vdW-DF2 predicts that frohbergite (iron ditelluride) has a formation energy of -0.01 eV atom⁻¹. In experiments on it, the formation enthalpy is -17.3 kcal/mol (ε, 298 K).

DFT-LDA gives Co2SiO4 (space group Pnma) a calculated electronic band gap of 0.00 eV.

r²SCAN gives Cu3SbSe4 (space group I-42m, no. 121) an isotropic modulus of rigidity of 23.8 GPa, an E_iso of 63.7 GPa, an effective isotropic Poisson ratio of 0.340, an elastic tensor component C11 of 86.9 GPa, an elastic tensor component C12 of 56.8 GPa and an elastic tensor component C13 of 55.9 GPa. As measured, it has a shear modulus of 19 GPa (298 K), a Young's modulus of 53 GPa (298 K) and a Poisson's ratio of 0.3 (polycrystal, 96.6% dense, 295 K, from measured sound velocities).

OFR2 gives B20 osmium monosilicide an a-axis length of 4.754 Å. In experiments on OsSi (P213), a = 4.729 Å (cubic).